Computed values

DFT-r2SCAN gives AlGa$_{3}$InSb$_{5}$ (space group Cm, no. 8) a volume of 30 Å³/atom.
CAM-B3LYP predicts that calcium stannate (space group R$\bar{3}$, no. 148) has a calculated widest gap near the Fermi level of 7.894 eV and a calculated gap between filled and empty levels of 7.894 eV. Experiment gives it a band gap of 4.4 eV (powder, optical absorption).
r2SCAN+D3(BJ)-ATM+SOC predicts that a sheet of InSbSTe$_{2}$ (space group Pm, no. 6) (layer number N = 1) has a calculated smallest direct gap of 0.972 eV.
mBEEF gives SnInSe$_{3}$ (space group P$\bar{3}$1m, no. 162) (remark: doubtful: it includes the strain energy of another functional's geometry) an energy of formation of -0.4 eV/atom.
DFT-HSE06 predicts that the point defect $\mathrm{S_{Se}}$ (next to 3 Cd and 1 Mg) in ZnCd$_{6}$MgSe$_{8}$ (space group I$\bar{4}$m2, no. 119) (site fraction 1/16) has a calculated widest gap near the Fermi level of 1.794 eV and a calculated gap between filled and empty levels of 1.794 eV.
DFT-PBEsol predicts that the point defect $\mathrm{V_{S}}$ (q = 0) (next to 1 Al, 2 Cr and 1 Mn) in AlCr$_{3}$Mn$_{2}$S$_{8}$ (space group R$\bar{3}$m, no. 166) (calculated in a cell of 28 atoms) has a net spin moment of the cell of 2 μB and a largest spin moment on one atom of 4.279 μB.
DFT-r2SCAN gives a neutral Mg-on-Hg antisite in MgHgS2 (space group R-3m) (28-atom cell, from the pure elements) a defect formation energy of -1.1 eV.
DFT-PBEsol predicts that the point defect $\mathrm{V_{F}}$ (q = 0) (site 5 of 6) in K$_{2}$AsHF$_{6}$ (space group P1, no. 1) (calculated in a cell of 30 atoms) (remark: doubtful) has a calculated widest gap near the Fermi level of 2.010 eV.
DFT-PBEsol gives Ni$_{2}$MoW$_{5}$ (space group P$\bar{4}$m2, no. 115) an energy of formation of 0.1 eV/atom.
DFT-r2SCAN predicts that In3Al2GaP6 (space group Cm) (remark: doubtful) has a mean electron mass of 0.35 m_e.
DFT-HSE06 gives the (001) surface of HfIn2 (space group I41/amd) (20.1 Å film) a density of states within about 0.2 eV of the Fermi level of 0.293 states/eV per atom.
PET-MAD-S 1.6 (machine-learned potential) predicts that Ta4Pd (space group P-1) has a volume of 17 Å³/atom.
DFT-HSE06 predicts that the (110) PdBaTe surface (space group I4$_{1}$md, no. 109) (film 11.4 angstroms in thickness) has a calculated band gap of 1.1 eV.
DFT-r2SCAN gives cabriite (SnCuPd$_{2}$) an energy of formation of -0.3 eV/atom.
r2SCAN+SOC predicts that the (001) MoTi$_{4}$C$_{4}$ surface (space group I4/m, no. 87) (film 6.5 angstroms in thickness) has a density of states within about 0.2 eV of the Fermi level of 0.400 states/eV per atom.
MACE-MPA-0+D3(BJ) (machine-learned potential) predicts that Ni$_{4}$Ti$_{3}$ZrGe$_{4}$ (space group P$\bar{4}$3m, no. 215) has a transverse speed of sound in a polycrystal of 3.254 km/s and an elastic Debye temperature of 437.7 K.
DFT-PBEsol gives Pt substituting for Cu in Zr2Cu2Si2AsP (space group P4mm) (1 in 8) a density of states within about 0.4 eV of the Fermi level of 0.195 states/eV per atom.
DFT-PBEsol gives Rh$_{4}$MgSr$_{2}$Ge$_{3}$ (space group C222, no. 21) a density of states within about 0.4 eV of the Fermi level of 0.428 states/eV per atom.
DFT-HSE06 predicts that the point defect $\mathrm{In_{Si}}$ in CoNbSi (space group P4/nmm, no. 129) (site fraction 1/8) has a density of states within about 0.4 eV of the Fermi level of 0.315 states/eV per atom.
DFT-HSE06 gives the (100) TiAg$_{2}$MgSe$_{4}$ surface (space group I$\bar{4}$, no. 82) (film 8.9 angstroms in thickness) an electron affinity of 4.5 eV.
BEEF-vdW predicts that a neutral O interstitial in InGaF6 (space group P-31c) (48-atom cell, from the pure elements) (remark: doubtful: it includes the strain energy of another functional's geometry) has a defect formation energy of 3.1 eV.
DFT-HSE06 gives Ca$_{2}$Ge$_{3}$O$_{8}$ (space group C2/m, no. 12) a volume of 12 Å³/atom.
DFT-r2SCAN gives CdZn$_{2}$O$_{3}$ (space group Cmc2$_{1}$, no. 36) a density of 6.152 g/cm³, a mean distance to the nearest neighbour of 2.005 Å, a lattice constant a of 10.12 Å, a lattice constant b of 5.832 Å, a lattice constant c of 5.327 Å and a mean distance from Zn to its 4 nearest neighbours of 1.971 Å.
BEEF-vdW gives discandium carbide (space group R$\bar{3}$m, no. 166) a density of states within about 0.2 eV of the Fermi level of 0.821 states/eV per atom and a mean Fermi velocity of 1.761 10⁵ m/s.